DFT results

According to HSE06+D3, a two-dimensional (2D) nanosheet of Mn2PbI6 (C2/m) (2-layer slab) has an energy of cleavage of 0.13 J/m^2.
According to DFT-r2SCAN, SrBaCl4 (R-3m) has an average volume per atom of 30.7 Å³/atom.
When LuLaO3 (Pnma) is measured, the optical gap is 5.6 eV (at an unstated temperature, on a single crystal). At the DFT-HSE06 level, LuLaO3 (P63/mmc) shows a theoretical bandgap energy of 4.73 eV.
At the DFT-HSE06 level, the (110) surface of VRh4Pt4 (I4/mmm) (11.5 Å film) shows a WF of 5.14 eV.